DFT results

We ran HSE06 on NiGa2O4 [Cm] and found that its calculated min. direct gap is 3.10 eV. In the lab, NiGa2O4 (alloy, Fd-3m) shows a band gap of 3.8 eV (film, spectroscopic ellipsometry).
We ran r2SCAN+U on NiNbO4 [I41md] and found that its mn* parallel to the (001) plane is 8.2 m_0 and its effective mass of electrons along the crystallographic c axis is 3.8 m_0.
We ran r2SCAN on SrMgGe [Pnma] and found that its absolute value of the nuclear quadrupole coupling constant of magnesium is 3.72 MHz, its highest pure quadrupole resonance frequency of magnesium is 1.11 MHz, its zz component of the Ge electric-field-gradient tensor in its principal axis system is 5.77 ×10²¹ V/m², its Ge-site field-gradient asymmetry parameter is 0.33, its absolute value of the nuclear quadrupole coupling constant of germanium is 27.4 MHz and its highest pure quadrupole resonance frequency of germanium is 4.52 MHz.
When Mo₆Fe₃NiN₂ [P2₁] is calculated with r2SCAN, the Mo-4d N(EF) per eV per Mo atom is 0.55, the Fe-3d N(EF) per eV per Fe atom is 0.79, the Ni-3d N(EF) per eV per Ni atom is 0.55 and the N-2p N(EF) per eV per N atom is 0.068.
We ran r2SCAN+rVV10 on C₉H₁₁NOS [P1̄] and found that its avg. Bader charge (C) is 0.17 e, its avg. Bader charge (H) is 0.09 e, its avg. Bader charge (O) is -1.16 e, its avg. Bader charge (N) is -1.32 e and its avg. Bader charge (S) is -0.03 e.
We ran r2SCAN on CaIrF₆ [C2/m] and found that its Néel temperature is 1.7 K, its molecular-field ordering temperature is 4.9 K and its Weiss constant θ is -4.3 K.
When Rb₂Li₂PbO₄ [C2/m] is calculated with r2SCAN, the atomic volume is 14.4 A^3/atom.
When BaCa₂In₆O₁₂ [P6̄] is calculated with r2SCAN, the nearest-neighbour bond length d(In–O) is 2.13 Å, the nearest-neighbour bond length d(Ca–O) is 2.38 Å and the nearest-neighbour bond length d(Ba–O) is 2.70 Å.